GeSnSeTe (space group P63mc) was studied in GLLB-SC, where its conduction-band effective mass equals 0.33 mₑ.
Within DFT-PBEsol, tetragonal Ti2RuNiBi2 (space group I-42d, no. 122) (+1.6% biaxial strain in (001), no Poisson relaxation) is found to have a conduction-band effective mass of 0.95 mₑ.
Within hybrid DFT (HSE06), tetragonal CaMgSn2P4 (space group I-4, no. 82) is found to have a conduction-band effective mass of 0.19 mₑ.
tetragonal ZnGaAlS4 (space group I-4, no. 82) (+1.2% biaxial strain parallel to (001)) was studied in DFT-PBEsol, where its conduction-band effective mass equals 0.25 mₑ.
Within vdW-DF-cx, monoclinic SnC2O4 (tin(II) oxalate) (space group C2/c, no. 15) (-1.5% biaxial strain parallel to (001)) (remark: doubtful) is found to have a conduction-band effective mass of 4.06 mₑ.
Within DFT (r2SCAN), monoclinic CaGa4O7 (space group C2/c, no. 15) (+2.4% uniaxial deformation along [100], cell otherwise fixed) is found to have a conduction-band effective mass of 0.36 mₑ.
Ag2S (space group Cmcm) was studied in TASK, where its conduction-band effective mass equals 0.29 mₑ. Experimentally, Ag2S (P21/c) has an electron mass of 0.45 m_e.
wurtzite lithium bromide (at 3 GPa) was studied in optB88-vdW, where its conduction-band effective mass equals 0.38 mₑ.